HgZnSSe (R3m), neutral Zn vacancy (next to 4 S), 48-atom cell, from the pure elements / MACE-MPA-0+D3(BJ) (machine-learned potential) / formation enthalpy 2.90 eV
Sn₂KAsBr₂(11-20) surface (P-6m2, #187), film thickness 6.3 Å / HSE06 / electron affinity (EA) 4.09 eV
C49 HfSi₂(001) surface, film thickness 9.1 Å / PBEsol / ⟨dNN⟩ 2.525 Å / separation of the film's two opposite outermost atomic planes 7.550 Å / closest atom–atom distance 2.376 Å
Cu4Al3 (C2/m), (100) surface, 8.4 Å film / PET-OMAD-S (machine-learned potential) / surface energy 1.60 J/m²
In6Sn (C2/m), (100) surface, 11.2 Å film / revPBE / WF 3.79 eV
Sn2GeSi11C2 (Cm) / PBEsol / average volume per atom 18.7 Å³/atom
zinc-blende InAs (F-43m) / PBE+D3 (remark: doubtful) / isotropic shear modulus μ (Hill approximation) 23.37 GPa / Young's modulus (Voigt–Reuss–Hill average) 60.73 GPa / elastic stiffness coefficient c11 70.70 GPa / elastic stiffness coefficient c12 40.28 GPa / elastic stiffness coefficient c44 31.17 GPa / VRH Poisson's ratio 0.299; vs experimental value: shear modulus 29.5 GPa (isotropic average of measured elastic constants), Young's modulus 74 GPa, C11 83.3 GPa (cubic, 298 K), C12 45.26 GPa (zinc blende, 300 K), C44 39.6 GPa (single crystal, 298 K, adiabatic), Poisson's ratio 0.282 (isotropic average of measured elastic constants)
HfTe2 (P-3m1), sheet, 2 layers / PBEsol / WF 4.79 eV
AlB2-type TiB2 (P6/mmm), (11-20) surface, 6.0 Å film / PBE / WF 4.66 eV; vs experimental value: TiB2 (P6/mmm): work function 3.88 eV (thermionic constant term, thermionic emission)
Mo₂W(110) surface (I4/mmm, #139), film thickness 4.4 Å / EAM (force field) / surface energy 2.31 J/m²
HgCd₂Be₂Te₅(11-20) surface (R3m, #160), film thickness 4.3 Å / r2SCAN (remark: doubtful: it includes the strain energy of another functional's geometry) / surface energy 0.13 J/m²
tetragonal WSi₂, tantalum incorporated on the tungsten sublattice, biaxial ε∥ = -3.6% on (001), doping level 1/9 / r2SCAN / near-Fermi-level density of states (DOS, window half-width ≈ 0.4 eV) 0.157 states/eV per atom
CeB6 (Pm-3m), (111) surface, 4.7 Å film / PBEsol / surface energy 1.89 J/m²
HfZrGeTiO₈ (I-4, #82) / MACE-MPA-0+D3(BJ) (machine-learned potential) / elastic stiffness coefficient c11 366.0 GPa / elastic stiffness coefficient c12 163.1 GPa / elastic stiffness coefficient c13 122.2 GPa / elastic stiffness coefficient c33 301.1 GPa / elastic stiffness coefficient c44 38.63 GPa / largest normal-mode wavenumber at the simulation cell's Brillouin-zone center 745.2 cm^-1
ordered In₀.₅Al₀.₅P₀.₂₅As₀.₇₅(010) surface (Cm, #8), film thickness 6.1 Å / HSE06@PBE / ionization potential (IP) 5.56 eV
A15 Mo₃Si, neutral interstitial nitrogen atom, supercell of 32 atoms, under silicon-rich conditions / r2SCAN (remark: doubtful: it includes the strain energy of another functional's geometry) / formation enthalpy 2.76 eV